| crystal | symmetry | system | functional | remark | result | lab value |
|---|---|---|---|---|---|---|
| Ga4Al3NAs6 | R3m, #160 | - | r2SCAN0 | - | calculated band gap 1.28 eV | - |
| Ti2NbAl2 | Amm2, #38 | with the lattice vectors of Ti2VAl2 | r2SCAN | - | electronic DOS in a window of about ±0.2 eV centered on the Fermi energy 0.794 states/eV per atom; Drude ħω_p (rms average over x, y and z) 3.383 eV; orientationally averaged ρλ figure of merit 12.82 10⁻¹⁶ Ω m² | - |
| Ag2In2SeSTe2 | P1, #1 | - | MACE-MPA-0+D3(BJ) (machine-learned potential) | - | shear modulus (VRH average) 11.27 GPa; Young's modulus (Voigt–Reuss–Hill average) 31.21 GPa; highest Gamma-point phonon wavenumber of the calculated cell 286.7 1/cm; energy relative to the composition-weighted average of AgInSTe and AgInSeTe in their Cc forms 0.170 meV per atom; Poisson's ratio νH in the Hill approximation 0.385; polycrystalline P-wave velocity 3.248 km s⁻¹ | - |
| LaScRh | P4/nmm, #129 | - | vdW-DF2 | doubtful: it relaxed to a cell whose proportions differ from the given one's by over 8% | electronic DOS in a window of about ±0.2 eV centered on the Fermi energy 1.464 states/eV per atom | - |
| YAgSe2 | P2/m, #10 | - | rMS-RPBEl | - | hole conductivity effective mass (directional harmonic mean) 0.718 m_e | - |
| Be4SO3 | P-43m | - | r2SCAN | doubtful | hole conductivity effective mass (directional harmonic mean) 0.692 m_e | - |
| SiSn | R-3m | -0.5% uniaxial strain along [0001] | OFR2 | - | volume per atom 26.6 Å³ per atom | - |
| VIr3 | Pmmn, #59 | - | MACE-MPA-0 (machine-learned potential) | - | total energy with respect to the P63/mmc structure 55.47 meV per atom | - |
| Ga5As3Sb2 | R3m | - | HISS | - | calculated minimum direct band gap 0.624 eV | GaAs0.6Sb0.4 (alloy, F-43m): band gap 0.95 eV (298 K, E0 transition; flash-evaporated films and bulk samples, optical measurement) |
| Nb2B | R-3m, #166 | with the lattice vectors of Zr2B | PET-OMAD-S (machine-learned potential) | without LO-TO splitting | highest Γ-point phonon frequency 681 1/cm | - |
| monoclinic Cu2GeS3 | Cc | +1.6% uniaxial strain along [001] | PBEsol | without LO-TO splitting | highest Γ-point phonon frequency 386 1/cm | - |
| InAl2PAs2 | Immm, #71 | with the lattice vectors of GaAl2PAs2 | HSE06 | - | electronic DOS in a window of about ±0.2 eV centered on the Fermi energy 0.278 states/eV per atom | - |
| NaMoTl2F6 | Fm-3m, #225 | - | BLYP | - | net magnetization 0.30 μB per atom | - |
| caesium hexachloroplumbate(IV) | P-3m1, #164 | - | HSE06 | - | minimum optical phonon frequency ω_min at the Γ point (imaginary modes negative) 34.87 1/cm | - |
| SrPb3S4 | R-3m | - | r2SCAN | - | minimum optical phonon frequency ω_min at the Γ point (imaginary modes negative) 33.28 1/cm | - |
| CaAl2ZrO6 | R3, #146 | - | r2SCAN | - | enthalpy of formation -3.39 eV/atom | - |
| Hf2ZrSSe5 | Cm, #8 | (001)-plane biaxial strain: -1% | HSE06+D3 | - | calculated band gap 1.04 eV | - |
| Cs2CaCdSb2 | P-4m2, #115 | - | N12 | - | elastic constant C13 9.21 GPa; elastic constant C33 19.08 GPa; elastic constant C44 6.76 GPa; Poisson's ratio νH in the Hill approximation 0.238; polycrystalline P-wave velocity 2.478 km s⁻¹; vt (polycrystal) 1.452 km s⁻¹ | - |
| MgZrZn2 | Amm2, #38 | - | HSE06 | - | calculated band gap 0.00 eV | - |
| beryllia | Fm-3m, #225 | - | r2SCAN | - | volume per atom 5.9 Å³ per atom | BeO (P63mc): volume 6.90 Å³/atom (diffraction) |
| Al2SnTe | I-42d, #122 | - | r2SCAN+D3(BJ) | - | electron effective mass m* 0.33 m_e | - |
| Ta2NbRu2Cu | P4mm | - | PBEsol | without LO-TO splitting | highest Γ-point phonon frequency 214 1/cm | - |
| B19 WIr | - | (001)-plane biaxial strain: +0.8% | TM | - | electronic DOS in a window of about ±0.2 eV centered on the Fermi energy 0.610 states/eV per atom; avg. Fermi velocity vF 5.771 10⁵ m/s; strain energy 4.259 meV per atom; mean biaxial stress (tension positive) 5.990 GPa | - |
| enargite-type copper(I) tetrathiophosphate | - | (010)-plane biaxial strain: -1.5% | PBEsol | doubtful | average high-frequency dielectric constant 10.22; isotropically averaged refractive index n(λ → ∞) 3.197 | - |
| In4P3Sb | Amm2, #38 | +1.5% biaxial strain in (100), no Poisson relaxation | r2SCAN+D4 | - | strain energy 5.304 meV per atom; mean biaxial stress (tension positive) 2.007 GPa | - |
| Ba5SrB2P2O6 | P-6m2, #187 | - | r2SCAN | - | electron effective mass m* 0.95 m_e | - |
| HgZn4S4Te | R3m, #160 | - | HSE06 | - | calculated minimum direct band gap 0.852 eV | - |
| Nb2Pt3Zn | P4/mmm | - | PBEsol | - | electronic DOS in a window of about ±0.4 eV centered on the Fermi energy 0.467 states/eV per atom; highest Gamma-point phonon wavenumber of the calculated cell 246.5 1/cm | - |
| TaRh2 | Cmcm, #63 | (010)-plane biaxial strain: -3.6% | HSE06 | - | electronic DOS in a window of about ±0.2 eV centered on the Fermi energy 0.482 states/eV per atom; strain energy 53.28 meV per atom; mean biaxial stress (tension positive) -15.93 GPa | - |
| Ta6SeS | Pm-3, #200 | - | PBEsol | - | vt (polycrystal) 2.304 km s⁻¹; Debye temperature (elastic) 302.0 K | - |
| CaLiP | P63/mmc, #194 | - | r2SCAN | - | density ρ 2.244 g/cc; mean NN distance 2.657 Å; a-axis length 4.245 Å; length of lattice vector c 7.397 Å; ⟨d⟩ from the Li site to its 3 NNs 2.451 Å | - |
| MgZnSe2 | P-4m2, #115 | - | LDA | - | energy relative to the composition-weighted average of ZnSe and MgSe in their F-43m forms 18.07 meV per atom | - |